First-principles data

SCAN0 gives lithium metatitanate (Li2TiO3) (Cmmm) a theoretical bandgap energy of 4.8 eV.

HSE predicts that CGeSi4 (P3m1) has a theoretical bandgap energy of 0.0 eV.

SCAN gives Bi2Ni (C2/m) a theoretical bandgap energy of 0.0 eV.

HSE06+D3(BJ) gives NbWS2Se2 (P3m1) a theoretical bandgap energy of 0.0 eV.

r²SCAN gives NiAg2Co3 (C2/m) a theoretical bandgap energy of 0.0 eV.

HSE gives Mg3Nb2O8 (C2/m) a theoretical bandgap energy of 5.9 eV.

HSE predicts that Ga3PAs2 (I-4m2) (+2.4% biaxial strain parallel to (001), zero out-of-plane strain) has a theoretical bandgap energy of 1.3 eV.

HSE predicts that Sc3CdC (Pm-3m) has a theoretical bandgap energy of 0.0 eV.

GGA-PBEsol predicts that SnPb2CaTe4 (P4/mmm) (ε_biax = +2.4% in the (001) plane) has a theoretical bandgap energy of 0.7 eV.

r²SCAN gives ZnCuY2As2O2 (P-4m2) (+2.4% biaxial strain parallel to (110), zero out-of-plane strain) a theoretical bandgap energy of 0.0 eV.

HISS predicts that gallium(III) telluride (Ga2Te3) (I41md) (+1.5% biaxial strain parallel to (001), zero out-of-plane strain) has a theoretical bandgap energy of 2.0 eV. In the lab, unstrained Ga2Te3 (defect zincblende, F-43m) shows a band gap of 1.35 eV.

DD-RSH-CAM predicts that ordered Hf0.5Zr0.5S2 (C2/c) has a theoretical bandgap energy of 1.9 eV.

HSE predicts that white tin (tin) (ε_biax = +1.2% in the (100) plane) has a theoretical bandgap energy of 0.0 eV. When unstrained Sn (I41/amd) is measured, the band gap is 0 eV (a metal, no gap).

PBE0 gives Cd2Sn2As2BiSb (C2) (+1.2% uniaxial strain parallel to [100]) a theoretical bandgap energy of 0.6 eV.

HSE predicts that NiZnY2B2N2 (P-4m2) has a theoretical bandgap energy of 0.0 eV.

HISS+SOC gives Zn3BeTe4 (R3m) (under +6.75% shear between [1-100] and [0001]) a theoretical bandgap energy of 2.4 eV.